| compound | space group | case | functional | remark | result | measured |
|---|---|---|---|---|---|---|
| SnPdAuIn | F-43m, #216 | - | RPBE | doubtful: it includes the strain energy of another functional's geometry | formation energy -0.03 eV/atom | - |
| TiSnPb₂O₆ | P4mm, #99 | initially P4mm | GW (G₀W₀@PBE) | - | theoretical band gap 3.68 eV | - |
| cubic boron phosphide | - | - | PBE0 | - | theoretical band gap 2.78 eV | band gap = 2.0 eV (adamantine, 300 K) |
| In₂Ni₃Cu | P-6m2, #187 | - | GGA-PBE | - | volume 16.4 Å³/atom | - |
| Ag₃Co₃Fe₂ | P4mm, #99 | uniaxial strain ∥ [100]: -1.2% | EAM (force field) | - | volume 13.7 Å³/atom | - |
| YAl4N5 | I4/mmm | - | GGA-PBEsol | - | elastic constant C13 135.4 GPa; elastic constant C33 414.1 GPa; elastic constant C44 178.2 GPa; Poisson's ratio (Hill average) 0.204; longitudinal speed of sound in a polycrystal 9.661 km/s; transverse speed of sound in a polycrystal 5.892 km/s | - |
| ScCsCl₄ | R-3m, #166 | - | SevenNet-l3i5 (machine-learned potential) | without LO-TO splitting | highest zone-center phonon frequency 329 cm-1 | - |
| lithium thioantimonate | I-43m, #217 | - | GGA-PBEsol | - | theoretical smallest direct gap 1.672 eV | - |
| Al₂GaAs₃ | P3m1, #156 | +2.4% (0001) biaxial strain | GGA-PBE | - | volume 24.5 Å³/atom | - |
| AlGaCu₂Se₄ | I-4, #82 | uniaxial strain ∥ [100]: -1.5% | GGA-PBEsol | - | mean electron effective mass 0.07 m_e | - |
| MoWS₄ | R3m, #160 | uniaxial strain ∥ [11-20]: +3% | PBE+D3(BJ) | - | lattice constant a 3.162 Å; lattice constant c 35.85 Å; density 6.435 g/cm³; mean distance to the nearest neighbour 2.395 Å; shortest distance from S to its first shell of neighbours 2.391 Å; longest distance from S to its first shell of neighbours 2.423 Å | - |
| B2 NiAl | Pm-3m | +1.5% biaxial strain in the (111) plane | PET-MAD-S 1.6 (machine-learned potential) | - | energy relative to the unstrained cell 5.523 meV/atom; mean in-plane stress, positive in tension 4.913 GPa | - |
| PtCo₃Fe₂ | Cmmm, #65 | -1.6% (100) biaxial strain | EAM (force field) | - | energy relative to the unstrained cell 7.672 meV/atom; mean in-plane stress, positive in tension -6.980 GPa | - |
| SnGeSeTe | - | ultrathin sheet, in-plane uniaxial ε = +1.6%, ⊥ shortest lattice translation | PBE+D3(BJ) | doubtful | ionization energy 4.30 eV | - |
| AlYN₂ | P4/mmm, #123 | - | PW91 | - | volume 12.2 Å³/atom | - |
| In5Ga3P3Sb5 | Pm | +2.4% biaxial strain in the (100) plane | PET-OMAD-S (machine-learned potential) | - | energy relative to the unstrained cell 7.940 meV/atom; mean in-plane stress, positive in tension 1.816 GPa | - |
| VLaSe₄ | P2/m, #10 | - | PBE+D3(BJ) | - | theoretical band gap 0.00 eV | - |
| NiSi2 | Fm-3m | - | GGA-PBEsol | - | density of states at the Fermi level 0.295 states/eV per atom; mean Fermi velocity 6.705 10⁵ m/s; shear modulus (Hill average) 52.27 GPa; Young's modulus (Hill average) 141.3 GPa; elastic constant C11 198.8 GPa; elastic constant C12 138.9 GPa | - |
| AuCoMoTi | P4mm, #99 | -1.6% (001) biaxial strain | GGA-PBE | - | density of states within about 0.2 eV of the Fermi level 0.968 states/eV per atom; mean Fermi velocity 2.735 10⁵ m/s; energy relative to the unstrained cell 6.091 meV/atom; mean in-plane stress, positive in tension -3.765 GPa | - |
| AlGa₂LuO₆ | R3, #146 | - | optB88-vdW | - | hole mass (harmonic mean over directions) 1.964 m_e | - |
| AgIn | C2/m | +3% biaxial strain in the (001) plane | r²SCAN | - | lattice constant a 5.137 Å; lattice constant b 3.798 Å; lattice constant c 4.747 Å; density 8.494 g/cm³; mean distance to the nearest neighbour 2.841 Å; shortest distance from In to its first shell of neighbours 2.841 Å | - |
| Ga₂TeSe | P-3m1, #164 | uniaxial strain ∥ [1-100]: -0.75% | PBE0 | - | theoretical smallest direct gap 1.871 eV | GaTe0.5Se0.5 (alloy, monoclinic, C2/m): band gap = 1.8 eV (nanostructure, photoluminescence) |
| Zn₂SeTe | P-4m2, #115 | - | Stillinger-Weber (force field) | - | volume 25.6 Å³/atom | - |
| TaBiSr₂O₆ | P4/mmm, #123 | - | revPBE | doubtful: it includes the strain energy of another functional's geometry | formation energy -2.16 eV/atom | - |
| lanthanum yttrium oxide | R3c, #161 | - | GGA-PBE | doubtful: it includes the strain energy of another functional's geometry | formation energy -3.49 eV/atom | - |
| double perovskite MoNiBa₂O₆ | - | pressurized to 4.5 GPa | GGA-PBEsol | - | net magnetic moment 0.20 μB/atom | - |
| Al₂NP | P-6m2, #187 | - | PBE+D3(BJ) | - | volume 19.2 Å³/atom | - |
| Cu₄SiCO₆ | C2, #5 | - | WC | - | formation energy -0.98 eV/atom | - |
| Al₂Cr₃TiC₂ | P3m1, #156 | uniaxial strain ∥ [11-20]: +1.2% | GGA-PBEsol | - | density of states within about 0.2 eV of the Fermi level 0.596 states/eV per atom; energy relative to the unstrained cell 1.574 meV/atom; uniaxial stress, positive in tension 3.673 GPa | - |
| PrRhNiGe9 | C2/c | - | GGA-PBE | - | volume 19.7 Å³/atom | - |
| Ni₂Zr₃CoSi₃ | P3m1, #156 | - | vdW-DF-C09 | - | density of states within about 0.2 eV of the Fermi level 0.562 states/eV per atom | - |
| TiHfPb₂O₆ | Pmm2, #25 | -1% (001) biaxial strain | SevenNet-l3i5 (machine-learned potential) | - | energy relative to the unstrained cell 1.382 meV/atom; mean in-plane stress, positive in tension -1.470 GPa | - |